Computed values

Crystal & Symmetry & System & measured & Method & E_vac − E_CBM [eV] \\
\hline
MoTe2 & P63mc & sheet, 2 layers & MoTe2 (P63/mmc): electron affinity = 4.14 eV (film, 5.6 nm, UPS valence edge combined with the Tauc gap) & HISS & 3.82 \\